Computed values

formula	symmetry	theory	remark	result	observed
Co$_{3}$WN$_{5}$	P3m1	DFT (r2SCAN)	-	largest atomic moment 1.35 μB; magnetisation 0.00 T; size of the spin polarisation at Fermi level 0.00 %; lead of parallel spins over the best other order -57 meV per magnetic atom	-
Cs4MnFe3O8	P-4	hybrid DFT (HSE06)	-	largest atomic moment 3.73 μB; magnetisation 0.04 T; lead of parallel spins over the best other order -246 meV per magnetic atom	-
ScMo	Pm-3m	DFT (r2SCAN)	-	largest atomic moment 1.36 μB; magnetisation 0.00 T; size of the spin polarisation at Fermi level 0.00 %; lead of parallel spins over the best other order -15.8 meV per magnetic atom	-
Fe$_{2}$O$_{3}$	Imma	hybrid DFT (HSE06)	-	largest atomic moment 4.01 μB; magnetisation 0.53 T; lead of parallel spins over the best other order -269 meV per magnetic atom	Fe2O3 (α, R-3c): ordered moment = 4.9 μB (for Fe); Fe2O3 (γ): saturation magnetisation = 0.503 T
MnFeAl$_{2}$	Pmmm	DFT (r2SCAN)	-	largest atomic moment 3.30 μB; magnetisation 0.00 T; size of the spin polarisation at Fermi level 0.00 %	MnFeAl2 (alloy, Pm-3m): saturation moment per atom = 0.44 μB (2 K, SQUID)
Y$_{2}$ZnRuO$_{6}$	P2$_{1}$2$_{1}$2$_{1}$	DFT (r2SCAN)	the magnetic order is undecided	largest atomic moment 1.23 μB; magnetisation 0.19 T; lead of parallel spins over the best other order 0.2 meV per magnetic atom	-
CrVO$_{3}$	R$\bar{3}$	r²SCAN+U	-	largest atomic moment 2.41 μB; magnetisation 0.00 T; lead of parallel spins over the best other order -22 meV per magnetic atom	-
Mn$_{7}$Sn	Amm2	DFT (r2SCAN)	-	largest atomic moment 3.95 μB; magnetisation 0.39 T; size of the spin polarisation at Fermi level 1 %; lead of parallel spins over the best other order -119 meV per magnetic atom	-
Co$_{3}$Cu$_{5}$	P4/mmm	DFT (PBEsol)	the magnetic order is undecided	largest atomic moment 1.63 μB; magnetisation 0.63 T; size of the spin polarisation at Fermi level 62 %; lead of parallel spins over the best other order 0.0 meV per magnetic atom	-
MoNi$_{4}$P	P$\bar{6}$2m	DFT (r2SCAN)	-	largest atomic moment 0.73 μB; magnetisation 0.49 T; size of the spin polarisation at Fermi level 37 %; lead of parallel spins over the best other order 25 meV per magnetic atom	-
Ac$_{2}$Cu$_{2}$O$_{5}$	Pbam	r²SCAN+U	-	largest atomic moment 0.59 μB; magnetisation 0.00 T; lead of parallel spins over the best other order -154 meV per magnetic atom	-
Zr$_{2}$Mn$_{3}$Ga	P6$_{3}$/mmc	DFT (r2SCAN)	-	largest atomic moment 3.47 μB; magnetisation 0.00 T; size of the spin polarisation at Fermi level 0.00 %; lead of parallel spins over the best other order -35 meV per magnetic atom	-